Calculated properties

[DFT-PBEsol] gamma-Si3N4 in Fd-3m, +2% biaxial strain in the (111) plane: volume = 9 Å³ per atom; vs measured: unstrained Si3N4 (P63/m): volume = 10.39 Å³/atom (150 K, diffraction)
[DFT-PBEsol] Pb1 S2 in Pnnm: lowest optical phonon at the zone centre (negative if imaginary) = -48.46 cm⁻¹
[r²SCAN+rVV10] TaIn2F8 in C2/m: density of states within about 0.4 eV of the Fermi level = 0.051 states/eV per atom
[MACE-MPA-0 (machine-learned potential)] Al1 Ni2 Si2 in P-3m1: shear modulus (Hill average) = 62.49 GPa, Young's modulus (Hill average) = 164.8 GPa, elastic constant C11 = 231.1 GPa, elastic constant C12 = 102.0 GPa, elastic constant C13 = 100.3 GPa, elastic constant C33 = 303.8 GPa